Computed values

Crystal & Space group & Functional & Remark & ΔE$_{f}$ [eV/atom] & measured \\
\hline
Cd2SeSO6 & Pm, No. 6 & PBEsol & - & -1.1 & - \\
Al2PBi & R-3m & SevenNet-l3i5 (machine-learned potential) & - & -0.1 & - \\
Ti$_{2}$SnPb$_{3}$O$_{9}$ & Cm, monoclinic & LDA & - & -2.3 & - \\
SnPbCO & P3m1, trigonal & LDA & - & 0.0 & - \\
Ta$_{2}$KRbO$_{6}$ & Amm2, orthorhombic & MACE-MPA-0 (machine-learned potential) & - & -2.8 & - \\
Ag3Sn & I4/mmm & AM05 & doubtful: it includes the strain energy of another functional's geometry & 0.0 & Ag3Sn (Pmmn): formation enthalpy = -16.8 kJ/mol (298 K) \\
Ti4C3 & R-3m & PBE & - & -0.6 & - \\
PtBaSi & P2$_{1}$3, cubic & PET-OMat-S (machine-learned potential) & - & -0.9 & - \\
VSi$_{4}$C$_{4}$Sn & P3m1, trigonal & PBE & - & 0.3 & - \\
1T-ZrTe2 & P-3m1 & rVV10 & - & -0.8 & formation enthalpy = -294.1 kJ/mol (powder, 298.15 K, fluorine combustion calorimetry) \\
TiWNi2Si4 & P2/m & r2SCAN & doubtful: it includes the strain energy of another functional's geometry & -0.3 & - \\
Cu$_{6}$S$_{3}$SeTe$_{2}$ & P3m1, trigonal & PET-OMat-S (machine-learned potential) & - & -0.1 & - \\
cubic Laves phase BiAu$_{2}$ & - & PBE & - & -0.1 & - \\
β-tin monosulfide & - & r²SCAN+rVV10 & doubtful: it includes the strain energy of another functional's geometry & -0.6 & SnS (Pnma): formation enthalpy = -100 kJ/mol (298 K) \\
Co3NiV8 & Pm-3m & PET-OMat-S (machine-learned potential) & - & 0.4 & - \\
Pd$_{2}$Ge & P6$_{3}$/mmc, hexagonal & revPBE & - & -0.4 & - \\
ordered In$_{0.25}$Ga$_{0.75}$Sb & P$\bar{4}$m2, tetragonal & SCAN & doubtful: the cell isn't fully relaxed & -0.1 & - \\
GeC & P3m1 & r2SCAN & - & 0.3 & - \\
In$_{2}$Zn$_{2}$O$_{5}$ & P6$_{3}$/mmc, hexagonal & rSCAN & doubtful: it includes the strain energy of another functional's geometry & -1.6 & - \\
AlCd$_{2}$Ni & Pm, monoclinic & r2SCAN & doubtful: it includes the strain energy of another functional's geometry & -0.1 & - \\
PtHfSi$_{2}$ & Pmn2$_{1}$, orthorhombic & PBEsol & - & -0.7 & - \\
NbHfAs$_{4}$ & Cm, monoclinic & PET-OMat-S (machine-learned potential) & - & -0.5 & - \\
Fe$_{3}$LaBa$_{2}$O$_{9}$ & P$\bar{3}$m1, trigonal & revPBE & doubtful: it includes the strain energy of another functional's geometry & -2.0 & - \\
MoZr2Se6 & C2/m & PET-OMat-S (machine-learned potential) & not the ground state; doubtful: it includes the strain energy of another functional's geometry & -1.0 & - \\